Calculated properties

Calculations on Al₅CuMo₂ [P4/mmm] with PET-OMAD-S (machine-learned potential) yield a V/N of 14.4 Å3/atom.
With r2SCAN, we obtain for LiSbTe₂ [P4mm] a V/N of 29.7 Å3/atom.
With MACE-MPA-0 (machine-learned potential), we obtain for Na₂SiS₃ [Cmc2₁] a V/N of 24.5 Å3/atom.
Calculations on CuAl [P6/mmm] ([11̄00] axis strained uniaxially by +2.4%) with PBEsol yield a V/N of 14.9 Å3/atom. In experiments on unstrained CuAl (C2/m), the volume is 14.03 Å³/atom (diffraction).
With HSEsol, we obtain for CuSrBaLiO₄ [Pmmm] a V/N of 13.7 Å3/atom.
With PBEsol, we obtain for GaIn₅ [C2/m] a V/N of 24.3 Å3/atom.
Calculations on In₂AlSr₃ [P4/mmm] with HSE06 yield a V/N of 32.7 Å3/atom.
With MACE-MPA-0 (machine-learned potential), we obtain for MgHg₅Se₂Te₄ [P3m1] a V/N of 34.7 Å3/atom.
With PBEsol, we obtain for EuGe2-type barium disilicide a V/N of 24.4 Å3/atom. Experimentally, it has a volume of 25.20 Å³/atom (diffraction).
With r2SCAN, we obtain for IrMo [P4/mmm] a V/N of 14.8 Å3/atom. As measured, IrMo (Pmma) has a volume of 14.64 Å³/atom (diffraction).
Calculations on GaInScMg [Pmmm] with HSE06 yield a V/N of 20.0 Å3/atom.
Calculations on BeRbCl₃ [Cmc2₁] ([001] axis strained uniaxially by +2.4%) with PBEsol yield a V/N of 27.2 Å3/atom.
Calculations on Ga8PAs7 [R3m] with r2SCAN yield a V/N of 22.4 Å3/atom.
Calculations on GaAlAs2 [Pmn21] with LDA yield a V/N of 22.3 Å3/atom.
Calculations on tantalum hemicarbide [R3̄m] with PET-OMAD-S (machine-learned potential) yield a V/N of 13.8 Å3/atom. In the lab, Ta2C (P-3m1) shows a volume of 13.77 Å³/atom (293 K, diffraction).
With Stillinger-Weber (force field), we obtain for Cd₃SSeTe [P3m1] a V/N of 28.6 Å3/atom.